DFT results

DFT (r2SCAN) predicts that TaNbB (space group Cmcm) has a plasma frequency of 5.49 eV, a rms Fermi velocity of 5.62 ×10⁵ m/s, a resistivity times mean free path of 9.58 ×10⁻¹⁶ Ω m², a lowest plasma frequency of 4.09 eV, a highest plasma frequency of 6.43 eV and a resistivity times mean free path along best axis of 7.17 ×10⁻¹⁶ Ω m².
r²SCAN+rVV10 gives RbTlTe (space group Pnma) a field gradient Vzz (Te) of -9.00 ×10²¹ V/m² and a field gradient's asymmetry (Te) of 0.82.
DFT (r2SCAN) predicts that SrCu3Si2 (space group C2/m) has a volume of 16.7 Å³ per atom.
DFT (r2SCAN) gives ScWMo (space group Imma) an elastic constant (C11) of 256 GPa, an elastic constant (C12) of 127 GPa, an elastic constant (C13) of 144 GPa, an elastic constant (C22) of 278 GPa, an elastic constant (C23) of 146 GPa and an elastic constant (C33) of 248 GPa.
DFT (r2SCAN) predicts that Y₃Ni₂Al₇ (space group R3̄m) has an interband ε2 (0.5 eV) of 57, an interband ε2 (0.75 eV) of 28, an interband ε2 (1 eV) of 20, an interband ε2 (1.25 eV) of 18, an interband ε2 (1.5 eV) of 18 and an interband ε2 (2 eV) of 22.
DFT (r2SCAN) gives Tm₂Al₃Si₂ (space group C2/m) a mean Bader basin volume (Tm) of 15.7 Å³, a mean Bader basin volume (Al) of 15.7 Å³ and a mean Bader basin volume (Si) of 24.9 Å³.
hybrid DFT (HSE06) gives IrSbS (space group P2₁/c) a calculated least direct gap of 1.83 eV, a calculated band gap with spin-orbit coupling of 1.34 eV and a calculated least direct gap with spin-orbit coupling of 1.75 eV.
DFT (r2SCAN) predicts that Au10ZnIn6 (space group C2/m) has a nearest neighbours (Au–Zn) of 2.57 Å, a nearest neighbours (Au–In) of 2.72 Å and a nearest neighbours (Au–Au) of 2.78 Å.
DFT (r2SCAN) predicts that Ca₄Pd₃Zn (space group I4/mcm) has a volume of 22.3 Å³ per atom.
DFT (r2SCAN) predicts that Cr2N (space group I41/amd) has a magnetic moment of 0.00 μB per atom.
DFT (r2SCAN) gives Ni₂ZnGa₂ (space group P3̄m1) an electrons per atom (filled shells, Ga 4p) of 2.5 and a band centre from the Fermi level (filled shells, Ga 4p) of -3.73 eV.
DFT (r2SCAN) gives PdPtAu₄ (space group Amm2) an absorption of a small sphere in water (400 to 700 nm) of 21 μm²/μm³ and an absorption of a small sphere in water (700 to 1350 nm) of 4.9 μm²/μm³.
r²SCAN+rVV10 gives Cs₃Ce₃SnS₈ (space group R3̄m) a magnetic moment of 0.16 μB per atom.
r²SCAN+rVV10 predicts that C₁₀H₁₄Cl₆N₄Sn (space group P1̄) has a volume of 12.3 Å³ per atom. In the lab, C10H14Cl6N4Sn (P-1) shows a volume of 13.00 Å³/atom (293 K, diffraction).
r²SCAN+SOC predicts that Fr₂GaCl₅ (space group I4mm) has a r2SCAN gap with the coupling of 4.02 eV.
r²SCAN+rVV10 gives CsThSe₂F (space group P2₁/m) a distance to the next valence band of 0.04 eV.